DFT results

platinum palladium nickel germanide (Pt2PdNiGe4) (Pm, No. 6)
functional: PET-OMat-S (machine-learned potential)
ΔHf: -0.41 eV per atom

ZnSiN2 (R3m), on the lattice of ZnGeN2
functional: MACE-MPA-0 (machine-learned potential)
remark: without LO-TO splitting
highest optical phonon frequency at Γ: 878 cm⁻¹

SC16 aluminium arsenide
functional: DFT (PBEsol)
V/N: 21.0 Å³/atom
observed: AlAs (F-43m): volume 22.67 Å³/atom (diffraction)

GeS (germanium(II) sulfide), ultrathin sheet, lattice parameters set to GeSe values
functional: DFT-LDA
E_vac − E_VBM: 5.26 eV

wurtzite zinc monoselenide, +1% (0001) biaxial strain
functional: DFT (PBEsol)
out-of-plane strain normal to (0001): -0.607 %

tantalum iridium oxide (TaIrO4) (P2_1/c, No. 14), P = 20 GPa
functional: DFT (PBEsol)
remark: doubtful: the gap is so narrow that the bands may be inverted
electron band mass: 0.99 m₀

InPS4 (I-4, No. 82), +2% (001) biaxial strain
functional: PBE0@PBE
calculated band gap: 4.12 eV
observed: unstrained InPS4 (I-4): band gap 3.44 eV

tantalum chromium nitride (TaCrN2) (P4/mmm, No. 123)
functional: DFT (PBEsol)
magnetization M: 0.57 μB per atom

cesium lithium indium chloride (Cs2LiInCl6) (R-3m, No. 166)
functional: DFT (PBE)
ΔHf: -1.73 eV per atom

SnPb3 (P3m1)
functional: DFT-LDA
a-axis length: 4.724 Å
unit-cell parameter c: 7.808 Å
ρ: 8.148 g cm⁻³
mean NN distance: 2.891 Å
d_min(Pb–first shell): 2.881 Å
distance from Pb to its farthest first-shell neighbor: 2.949 Å

Ir-Cu compound IrCu2 (P-3m1, No. 164), -4.5% (0001) biaxial strain
functional: CHGNet 0.3.0 (machine-learned potential)
lowest zone-center optical phonon frequency (negative if imaginary): 66.22 cm⁻¹

Mo-Ru-Ni-Al compound MoRu2Ni2Al4 (P3m1, No. 156)
functional: PET-OMat-S (machine-learned potential)
remark: without LO-TO splitting
highest optical phonon frequency at Γ: 358 cm⁻¹

KAsO2 (potassium metaarsenite) (R-3m, No. 166)
functional: rev-vdW-DF2
hole eff. mass (directional harmonic avg.): 1.911 m₀

niobium tungsten vanadium oxide (Nb2WVO8) (Pmmm, No. 47)
functional: r2SCAN meta-GGA
remark: doubtful: it includes the strain energy of another functional's geometry
ΔHf: -2.48 eV per atom

BaZnF4 (Cmc21), +0.5% uniaxial strain along [100]
functional: CHGNet 0.3.0 (machine-learned potential)
E(ε) − E(0): 0.088 meV per atom
applied uniaxial stress (σ > 0 for tension): 0.363 GPa

Cd5Hg3Te8 (Pm), Pm order with 46% unlike pairs
functional: r2SCAN meta-GGA
relative energy vs. the Pm ordering with 33% heteroatomic pairs: 0.594 meV per atom